When Sr8Ca (I4/mmm, no. 139) is calculated with PET-OMat-S (machine-learned potential), the shear modulus (VRH average) is 5.64 GPa, the E_VRH is 14.61 GPa, the C11 is 23.35 GPa, the C12 is 1.97 GPa, the C13 is 10.50 GPa and the C33 is 14.48 GPa. When Cr4Fe (C2/m, no. 12) is calculated with HSE06 (remark: doubtful: it includes the strain energy of another functional's geometry), the enthalpy of formation is 0.95 eV atom⁻¹. When a neutral vacant I site (VI) (2-fold site) in AlBrI2 (Cm, no. 8) (36-atom cell, from the pure elements) is calculated with r2SCAN+D3(BJ), the energy of formation is 4.05 eV. When a P substitutional on Sb (PSb) (site 2 of 3) in In6Ga2As5Sb3 (Cm, no. 8) (1 in 6) is calculated with HSE06, the computed largest spacing between adjacent energy levels near the Fermi level is 0.306 eV and the computed gap between the highest occupied and lowest unoccupied levels is 0.306 eV. We ran PET-OMat-S (machine-learned potential) on MnAlSi (010) (Pnma, no. 62) (7.6 Å film) and found that its specific surface energy is 2.29 J/m^2. We ran PBEsol on Na2LiSc6Nb3N12 (Fmm2, no. 42) (remark: doubtful) and found that its harmonic mean of the directional hole effective masses is 1.435 m_0. We ran LDA on a C substitutional on N (CN) (3-fold site) in Hf3N2O3 (Cmc21, no. 36) (1 in 8) and found that its M_tot per cell is 1 μ_B and its largest single-site spin moment (m_max) is 0.671 μ_B. We ran HSE06 on CuAl2-type iron digermanide and found that its electronic DOS in a window of about ±0.2 eV centered on the Fermi energy is 0.219 states/eV per atom, its degree of spin polarisation around EF is 45.35 % and its largest single-site spin moment (m_max) is 2.561 μ_B. In experiments on it, the ordered moment is 1.2 μB (tetragonal Al2Cu type, for Fe).